- monoclinic BiLi<sub>4</sub>O<sub>6</sub>Tl in C2, No. 5: r²SCAN compression modulus 91 GPa
- orthorhombic CdHg<sub>8</sub>PbRb<sub>4</sub>S<sub>16</sub>Tl<sub>2</sub> in F222, No. 22: r²SCAN+rVV10 compression modulus 24 GPa
- tetragonal CrFe<sub>2</sub>O<sub>4</sub> in P4<sub>1</sub>22, No. 91: r²SCAN+U compression modulus 185 GPa
- kappa-Ga<sub>2</sub>O<sub>3</sub> in Pna2<sub>1</sub>, No. 33: r²SCAN compression modulus 201 GPa; vs measured: Ga2O3 (C2/m): bulk modulus = 182.6 GPa (single crystal, resonant ultrasound spectroscopy)